Computed values

rhombohedral W5Mo3 (R32) by DFT-PBEsol -> shear modulus (Hill average) 129.1 GPa, Young's modulus (Hill average) 338.8 GPa, elastic constant C11 463.6 GPa, elastic constant C12 199.9 GPa, elastic constant C13 239.6 GPa, elastic constant C33 422.3 GPa
monoclinic BaSn2Te3 (C2/c) by PET-OMat-S (machine-learned potential) -> shear modulus (Hill average) 12.33 GPa, Young's modulus (Hill average) 31.83 GPa, Poisson's ratio (Hill average) 0.291, longitudinal speed of sound in a polycrystal 2.745 km/s, transverse speed of sound in a polycrystal 1.492 km/s, elastic Debye temperature 147.6 K
orthorhombic K2VCl3F (Immm) by DFT-PBEsol (remark: not the ground state) -> shear modulus (Hill average) 14.96 GPa, Young's modulus (Hill average) 38.92 GPa, largest spin moment on one atom 2.281 μB, Poisson's ratio (Hill average) 0.301, longitudinal speed of sound in a polycrystal 4.437 km/s, transverse speed of sound in a polycrystal 2.367 km/s
orthorhombic Ag3SeF2 (Immm) by SevenNet-0 (machine-learned potential) (remark: doubtful: it relaxed to a cell whose proportions differ from the given one's by over 8%) -> shear modulus (Hill average) 6.77 GPa, Young's modulus (Hill average) 19.45 GPa, Poisson's ratio (Hill average) 0.436, longitudinal speed of sound in a polycrystal 2.909 km/s, transverse speed of sound in a polycrystal 0.981 km/s, elastic Debye temperature 128.4 K
Rb2TiBr2Cl4 (I4/mmm) by DFT (r2SCAN) -> shear modulus (Hill average) 7.80 GPa, Young's modulus (Hill average) 19.86 GPa, energy of mixing from Rb2TiBr6 and Rb2TiCl6 in the Fm-3m structure 2.741 meV/atom, Poisson's ratio (Hill average) 0.272, longitudinal speed of sound in a polycrystal 2.765 km/s, transverse speed of sound in a polycrystal 1.546 km/s
Co2PtNi3 (Amm2) by EAM (force field) -> shear modulus (Hill average) 65.29 GPa, Young's modulus (Hill average) 175.7 GPa, Poisson's ratio (Hill average) 0.346, longitudinal speed of sound in a polycrystal 4.827 km/s, transverse speed of sound in a polycrystal 2.343 km/s, elastic Debye temperature 348.5 K
orthorhombic Fe2Ni (Pnma) by PET-OMat-S (machine-learned potential) -> shear modulus (Hill average) 42.01 GPa, Young's modulus (Hill average) 115.0 GPa, Poisson's ratio (Hill average) 0.369, longitudinal speed of sound in a polycrystal 4.954 km/s, transverse speed of sound in a polycrystal 2.257 km/s, elastic Debye temperature 336.2 K; vs measured: Fe2Ni (alloy, Fm-3m): Debye temperature 372.7 K (from elastic constants, from ultrasonic elastic constants at 298 K)
tetragonal Hf2AgCu (P4mm) by MACE-MPA-0 (machine-learned potential) -> shear modulus (Hill average) 55.85 GPa, Young's modulus (Hill average) 146.2 GPa, elastic constant C11 189.8 GPa, elastic constant C12 104.6 GPa, elastic constant C13 102.7 GPa, elastic constant C33 153.2 GPa
rhombohedral Sc2Co3Pt (R-3m) by MACE-MPA-0 (machine-learned potential) -> shear modulus (Hill average) 58.97 GPa, Young's modulus (Hill average) 157.2 GPa, elastic constant C11 249.1 GPa, elastic constant C12 129.9 GPa, elastic constant C13 111.1 GPa, elastic constant C33 216.2 GPa
monoclinic HfTi5Rh8In2 (P2/m) by PET-OMAD-S (machine-learned potential) -> shear modulus (Hill average) 59.17 GPa, Young's modulus (Hill average) 160.3 GPa, highest zone-centre vibration of the computed cell 266.6 cm⁻¹, Poisson's ratio (Hill average) 0.355, longitudinal speed of sound in a polycrystal 5.109 km/s, transverse speed of sound in a polycrystal 2.425 km/s
tetragonal CoNiCuAl3 (P4mm) by MACE-MPA-0 (machine-learned potential) -> shear modulus (Hill average) 70.61 GPa, Young's modulus (Hill average) 184.9 GPa, elastic constant C11 220.2 GPa, elastic constant C12 132.3 GPa, elastic constant C13 138.8 GPa, elastic constant C33 197.5 GPa
monoclinic Sc5SbSe5 (C2/m) by MACE-MPA-0 (machine-learned potential) -> shear modulus (Hill average) 41.26 GPa, Young's modulus (Hill average) 100.0 GPa, Poisson's ratio (Hill average) 0.212, longitudinal speed of sound in a polycrystal 4.830 km/s, transverse speed of sound in a polycrystal 2.919 km/s, elastic Debye temperature 337.2 K
hexagonal PdNi5 (P-6m2) by EAM (force field) -> shear modulus (Hill average) 61.21 GPa, Young's modulus (Hill average) 161.6 GPa, elastic constant C11 267.4 GPa, elastic constant C12 133.9 GPa, elastic constant C13 82.12 GPa, elastic constant C33 232.4 GPa
MgZn5Ge3O12 (P1) by rigid-ion Morse (force field) -> shear modulus (Hill average) 31.72 GPa, Young's modulus (Hill average) 87.58 GPa, highest zone-centre vibration of the computed cell 883.2 cm⁻¹, energy of mixing from Zn2GeO4 and Mg2GeO4 in the R-3 structure 0.064 meV/atom, Poisson's ratio (Hill average) 0.381, longitudinal speed of sound in a polycrystal 6.025 km/s
tetragonal ZrTaRu (I4mm) by MACE-MPA-0 (machine-learned potential) -> shear modulus (Hill average) 67.05 GPa, Young's modulus (Hill average) 180.0 GPa, elastic constant C11 340.1 GPa, elastic constant C12 147.6 GPa, elastic constant C13 141.0 GPa, elastic constant C33 218.5 GPa
Na3LiCa4Tl4Sn4 (P-43m) by DFT-PBEsol -> shear modulus (Hill average) 23.19 GPa, Young's modulus (Hill average) 56.01 GPa, highest zone-centre vibration of the computed cell 251.8 cm⁻¹, Poisson's ratio (Hill average) 0.207, longitudinal speed of sound in a polycrystal 3.231 km/s, transverse speed of sound in a polycrystal 1.963 km/s
SnGe2Si4C3 (Cm) by PET-MAD-S 1.6 (machine-learned potential) -> shear modulus (Hill average) 78.38 GPa, Young's modulus (Hill average) 194.2 GPa, highest zone-centre vibration of the computed cell 761.3 cm⁻¹, Poisson's ratio (Hill average) 0.239, longitudinal speed of sound in a polycrystal 7.026 km/s, transverse speed of sound in a polycrystal 4.114 km/s
hexagonal PbSe (P6_3/mmc) by DFT (r2SCAN) -> shear modulus (Hill average) 24.95 GPa, Young's modulus (Hill average) 64.20 GPa, elastic constant C11 68.78 GPa, elastic constant C12 34.26 GPa, elastic constant C13 38.74 GPa, elastic constant C33 98.30 GPa; vs measured: PbSe (Fm-3m): shear modulus 26.2 GPa (isotropic average of measured elastic constants); PbSe (rock salt, Fm-3m): Young's modulus 65.2 GPa (ultrasonic sound velocity)
AgSi2As3 (Cc) by DFT-PBEsol -> shear modulus (Hill average) 31.55 GPa, Young's modulus (Hill average) 82.56 GPa, highest zone-centre vibration of the computed cell 404.0 cm⁻¹, Poisson's ratio (Hill average) 0.308, longitudinal speed of sound in a polycrystal 4.825 km/s, transverse speed of sound in a polycrystal 2.540 km/s
orthorhombic TiPt2 (Immm) by MEAM (force field) -> shear modulus (Hill average) 77.94 GPa, Young's modulus (Hill average) 210.7 GPa, Poisson's ratio (Hill average) 0.352, longitudinal speed of sound in a polycrystal 4.665 km/s, transverse speed of sound in a polycrystal 2.230 km/s, elastic Debye temperature 299.6 K
tetragonal SrPd3Ga (P4/nmm) by MACE-MPA-0 (machine-learned potential) -> shear modulus (Hill average) 27.09 GPa, Young's modulus (Hill average) 72.82 GPa, elastic constant C11 93.27 GPa, elastic constant C12 55.29 GPa, elastic constant C13 75.63 GPa, elastic constant C33 133.7 GPa
rhombohedral Zr2TaMoC4 (R3m) by SevenNet-l3i5 (machine-learned potential) -> shear modulus (Hill average) 141.3 GPa, Young's modulus (Hill average) 361.5 GPa, elastic constant C11 458.0 GPa, elastic constant C12 173.3 GPa, elastic constant C13 198.7 GPa, elastic constant C33 396.2 GPa
triclinic In2GaBNP3 (P1) by DFT-PBEsol -> shear modulus (Hill average) 54.14 GPa, Young's modulus (Hill average) 138.1 GPa, highest zone-centre vibration of the computed cell 860.3 cm⁻¹, energy of mixing from Ga3BNP3 and In3BNP3 in the Cm structure -5.421 meV/atom, Poisson's ratio (Hill average) 0.275, longitudinal speed of sound in a polycrystal 5.908 km/s
hexagonal IrNi5 (P-62m) by MACE-MPA-0 (machine-learned potential) -> shear modulus (Hill average) 91.99 GPa, Young's modulus (Hill average) 242.8 GPa, elastic constant C11 374.5 GPa, elastic constant C12 181.3 GPa, elastic constant C13 131.5 GPa, elastic constant C33 382.7 GPa
monoclinic Mo3WSb6 (Cm) by PET-MAD-S 1.6 (machine-learned potential) -> shear modulus (Hill average) 57.20 GPa, Young's modulus (Hill average) 142.2 GPa, highest zone-centre vibration of the computed cell 261.8 cm⁻¹, energy of mixing from Mo2Sb3 and W2Sb3 in the C2/m structure 0.003 meV/atom, Poisson's ratio (Hill average) 0.243, longitudinal speed of sound in a polycrystal 4.247 km/s
rhombohedral RbLi2SbBr6 (R-3) by DFT-PBEsol -> shear modulus (Hill average) 6.60 GPa, Young's modulus (Hill average) 16.88 GPa, elastic constant C11 28.11 GPa, elastic constant C12 9.01 GPa, elastic constant C13 6.09 GPa
monoclinic CdMgHg2S3Se (Pm) by PET-OMat-S+D3(BJ) (machine-learned potential) -> shear modulus (Hill average) 15.65 GPa, Young's modulus (Hill average) 42.86 GPa, highest zone-centre vibration of the computed cell 335.4 cm⁻¹, energy of mixing from CdHg3S3Se and CdMg3S3Se in the Amm2 structure 7.589 meV/atom, Poisson's ratio (Hill average) 0.369, longitudinal speed of sound in a polycrystal 3.616 km/s
rhombohedral GaF3 (R-3m) by DFT (r2SCAN) -> shear modulus (Hill average) 62.37 GPa, Young's modulus (Hill average) 161.2 GPa, elastic Debye temperature 557.6 K
Ba2CaB2S6 (C2/m) by DFT-PBEsol -> shear modulus (Hill average) 17.29 GPa, Young's modulus (Hill average) 45.75 GPa, Poisson's ratio (Hill average) 0.323, longitudinal speed of sound in a polycrystal 4.397 km/s, transverse speed of sound in a polycrystal 2.248 km/s
cubic LaMnAl3 (Pm-3m) by PET-OMat-S (machine-learned potential) -> shear modulus (Hill average) 57.81 GPa, Young's modulus (Hill average) 141.2 GPa, elastic constant C11 231.8 GPa, elastic constant C12 10.80 GPa, elastic constant C44 36.30 GPa, Poisson's ratio (Hill average) 0.221
monoclinic In2SnGeO7 (Cm) by MACE-MPA-0 (machine-learned potential) -> shear modulus (Hill average) 41.17 GPa, Young's modulus (Hill average) 108.4 GPa, highest zone-centre vibration of the computed cell 844.0 cm⁻¹, energy of mixing from In2Ge2O7 and In2Sn2O7 in the C2/m structure -7.319 meV/atom, Poisson's ratio (Hill average) 0.316, longitudinal speed of sound in a polycrystal 5.221 km/s
monoclinic TaW2Mo4 (Cm) by PET-OMAD-S (machine-learned potential) -> shear modulus (Hill average) 97.22 GPa, Young's modulus (Hill average) 259.2 GPa, Poisson's ratio (Hill average) 0.333, longitudinal speed of sound in a polycrystal 5.257 km/s, transverse speed of sound in a polycrystal 2.628 km/s, elastic Debye temperature 350.4 K